DFT results

rock-salt MgO, (001) film at +1% biaxial strain, space group I4/mmm, pseudocubic axes a ≤ b | r²SCAN+rVV10 (remark: not checked against measurements) | a: 4.229 angstrom | unit cell parameter b: 4.229 angstrom | unit-cell edge length c: 4.163 angstrom | volume per f.u.: 18.61 Å3
layered hexagonal (held flat) Al0.67Sc0.33N with La on 16.7% of the cation sites, clamped to the wurtzite phase's (0001) plane at 0% biaxial strain, one quasi-random Al24Sc16La8N48 cell | PBEsol (remark: not checked against measurements) | lattice constant a: 3.419 angstrom | cell parameter c: 4.745 angstrom
wurtzite AlN with Mg on 16.7% of the cation sites and Ta on 8.33% of the cation sites, (0001) film at -3% biaxial strain, one quasi-random Al36Mg8Ta4N48 cell | LDA (remark: not checked against measurements) | lattice constant a: 3.068 angstrom | cell parameter c: 5.104 angstrom
wurtzite BeO alloyed with Mg at 16.7% of the cation sites, zero external stress, random alloy modelled by one Be40Mg8O48 SQS | LDA (remark: not checked against measurements) | lattice constant a: 2.768 angstrom | cell parameter c: 4.427 angstrom
polar orthorhombic (Pca21) Hf0.25Zr0.75O2 with Sc on 6.25% of the cation sites and compensating vacancies on 1.56% of the O sites, stress-free, one quasi-random Zr23Hf7Sc2O63 cell | r²SCAN+rVV10 (remark: not checked against measurements) | lattice constant a: 5.252 angstrom | b-axis lattice parameter: 5.051 angstrom | cell parameter c: 5.084 angstrom
B2 RhGa (space group #221) | RPBE | a: 3.059 angstrom; vs experiment: a = 3.01 Å (CsCl type)
CrB-type HfAl (space group Cmcm) | r²SCAN | a: 3.2501 angstrom | unit-cell parameter b: 10.820 angstrom | cell parameter along the c axis: 4.2713 angstrom; vs experiment: a = 3.253, b = 10.822, c = 4.28 Å (on the paper's own axes)
(Y, Nb) co-doped BaTiO3 perovskite (1 Y and 1 Nb on Ti sites per 8 f.u.), most stable configuration found, fully relaxed, monoclinic Cm, pseudocubic a ≤ b ≤ c | PBEsol (remark: not checked against measurements) | a: 4.035 angstrom | unit cell parameter b: 4.035 angstrom | unit-cell edge length c: 4.112 angstrom | volume per f.u.: 66.95 Å3 | average cation–anion–cation bond angle between linked octahedra: 171.1 ° | max(abs(α − 90°), abs(β − 90°), abs(γ − 90°)): 0.2 °
ZrCo3B2 (space group #166) | r²SCAN | unit-cell parameter a referred to hexagonal axes: 8.343 angstrom | c_hex: 8.994 angstrom
Hf0.5Zr0.5O2 in space group Pca2₁ (No. 29), (001) film, 0% epitaxial strain, one Hf16Zr16O64 SQS supercell | PBEsol (remark: not checked against measurements) | lattice constant a: 5.242 angstrom | b-axis lattice parameter: 5.034 angstrom | cell parameter c: 5.056 angstrom
polar orthorhombic (Pca21) HfO2 with Sn on 6.25% of the cation sites, (111) film at -2% biaxial strain, one quasi-random Hf30Sn2O64 cell | r²SCAN+rVV10 (remark: not checked against measurements) | lattice constant a: 5.187 angstrom | b-axis lattice parameter: 4.977 angstrom | cell parameter c: 5.010 angstrom
h-BN-like GaN with 33.3% Y substitution on the cation sublattice, layers constrained to be planar, zero external stress, random alloy modelled by one Ga32Y16N48 SQS | PBEsol (remark: not checked against measurements) | lattice constant a: 3.541 angstrom | cell parameter c: 4.769 angstrom